Computed values

At the LDA level, the (110) surface of Zr₂CN [P4/mmm] (film 9.2 angstroms in thickness) shows a density of electronic states g(E) within roughly 0.2 eV on either side of the Fermi level of 0.193 states/eV per atom. At the optB86b-vdW level, CoNiGeSi [Pmn2₁] (remark: doubtful: it includes the strain energy of another functional's geometry) shows an enthalpy of formation of -0.40 eV per atom. When Sb2S3 (Pnma) is measured, the formation enthalpy is -151.7 kJ/mol, or -0.3145 eV/atom (298 K, EMF of concentration cells). According to SevenNet-l3i5+D3(BJ) (machine-learned potential), Sb₂S₃ [R3̄m] has an enthalpy of formation of -0.36 eV per atom. According to PBE+D3(BJ), a freestanding sheet of W₂MoS₅Se [Cm] (2 ML) (remark: doubtful) has an electron affinity of 3.72 eV. At the GGA-PBE level, the (001) surface of Ni₂Cu₃ [C2/m] (film 8.0 angstroms in thickness) shows an average nearest-neighbor distance of 2.447 angstrom, a separation of the film's two opposite outermost atomic planes of 6.951 angstrom and a shortest nearest-neighbor distance of 2.411 angstrom. Experiment gives CdO (Fm-3m) a mean surface energy of 0.5 J/m² (rough surface enthalpy from heat of dissolution of powder, heat of solution calorimetry). At the GGA-PBE level, the (110) surface of zinc blende CdO (film 9.1 angstroms in thickness) shows a surface energy σ of 0.70 J m-2. At the MACE-MPA-0 (machine-learned potential) level, the (110) surface of zinc blende GaBi [F4̄3m] (film 4.5 angstroms in thickness) shows a surface energy σ of 0.27 J m-2. According to revPBE+D3(BJ), a freestanding sheet of InGaS₂ [R3m] (1-layer) (remark: doubtful) has an IP of 6.34 eV. At the GGA-PBE level, a (001) film of HfC (about 9 Å thick, with Zr for the outermost Hf) shows a density of electronic states g(E) within roughly 0.2 eV on either side of the Fermi level of 0.160 states/eV per atom. At the GGA-PBEsol level, a (110)-oriented film of InAs (~11 Å thick, outermost As replaced by N) shows a vacuum work function of 4.58 eV. At the GGA-PBE level, the (010) surface of MnP-type PtGe [Pnma] (film 3.7 angstroms in thickness) shows a surface energy σ of 0.68 J m-2. At the PET-OMat-S (machine-learned potential) level, Ge₃Sn₂SiN₈ [Pm] shows a volume of 13.7 Å^3/atom.